Calculated properties

With Boltzmann equation in r²SCAN+U, we obtain for GaMoO4 in I41md (remark: without scattering by spins) a lattice thermal conductivity anisotropy κ_max/κ_min at room temperature (r2SCAN+U, BTE) of 1.02, a lowest directional κ_L at room temperature (r2SCAN+U, phonon BTE) of 12.10 W/m-K and an average lattice thermal conductivity at room temperature from the Boltzmann transport equation with r2SCAN+U of 12.16 W/m-K.

With r2SCAN, we obtain for the (10-12) facet of hexagonal Zr2SnN in P6_3/mmc a surface energy σ of 1.50 J/m².

With PBEsol, with HSE06's band energies, we obtain for tetragonal ZnBeTe2 in P-4m2 a relative contribution of acoustic modes to the resistivity of holes, to the nearest 5% of 5 %, a hole momentum relaxation time of 67 fs, a c-axis hole mobility (tetragonal, trigonal or hexagonal crystal) of 230 cm²/Vs, a hole mobility along the highest-mobility axis (full matrix elements) of 310 cm²/Vs, an abs(S) at n_h = 10¹⁸ cm⁻³ (same model) of 330 uV/K and a valence-band DOS mass m*_DOS based on HSE06 band energies of 0.35 m_0.

With G0W0 from r²SCAN, we obtain for rhombohedral CoNiSi4 in R-3m a τ_e at 2 eV (G₀W₀) of 23.1 fs, a single-shot GW inelastic MFP of excited electrons at 2 eV of 14.4 nm, a single-shot GW inelastic MFP of excited electrons at 5 eV of 3.9 nm, a τ_h at 2 eV (G₀W₀) of 12.7 fs and a hot-hole inelastic mean free path λ_h at 2 eV from one-shot GW of 2.9 nm.

Calculations on Fe4Zn in I4/m with r2SCAN yield a K_0 of 150 GPa.

With r2SCAN, we obtain for tetragonal Sr2CoO4 in I4/mmm a chroma in the L*a*b* color space of 12, a CIELAB lightness of 61, a colour coordinate a* of -1, a b* component in CIE L*a*b* color space of 12, a smallest principal plasma frequency ħω_p of 0.42 eV and a principal plasma energy ratio ħω_p,mid/ħω_p,max of 0.97.

Calculations on Zr2WSi2 in P4/mbm with r2SCAN yield a ρ_calc of 8.24 g cm⁻³, a formation energy with respect to competing phases of 27 meV/atom, a cohesive energy of 6.51 eV atom⁻¹ and a Fermi-level density of states of 0.28 per eV per atom.

With r²SCAN+rVV10, we obtain for monoclinic Ca2Ti3O8 in C2/m a total magnetic moment per atom of 0.00 Bohr magnetons per atom.

With r2SCAN, we obtain for orthorhombic FeAlSi in Cmce a volume of 13.8 Å³ per atom.

Calculations on tetragonal Cd4MnTe5 in I-4 with HSE06 yield a calculated E_g^dir of 1.87 eV. When Cd0.8Mn0.2Te (alloy, F-43m) is measured, the band gap is 1.9 eV (0 K, band-edge photoluminescence).

With r2SCAN, we obtain for the (100) facet of orthorhombic Mn6CoRu in Cmmm a surface energy σ of 2.00 J/m².

Calculations on hexagonal CdTe with r²SCAN+rVV10 yield a largest principal value of the r2SCAN BTE lattice thermal conductivity tensor at room temperature of 4.04 W/m-K.

Calculations on monoclinic Ba3Ge2N2 in P2_1/m with r²SCAN+rVV10 yield a mean interband contribution to Im ε between 800 and 2500 nm of 1.2, a mean absorption cross section per unit volume of a small sphere in water at wavelengths from 700 to 1350 nm of 4.0 μm² per μm³ and a mean absorption cross section per unit volume of a small sphere in water at wavelengths from 400 to 700 nm of 11.7 μm² per μm³.

With r2SCAN, we obtain for Sc2Ni3 in I4/mmm an E_f of -0.34 eV atom⁻¹.

Calculations on cubic Ti4Rh7Ge6 in Im-3m with r2SCAN yield a volume of 14.9 Å³ per atom.

With r2SCAN, we obtain for Sc2SeS2 in C2/m a ρ_calc of 3.46 g cm⁻³, a formation energy with respect to competing phases of 29 meV/atom and a cohesive energy of 5.39 eV atom⁻¹.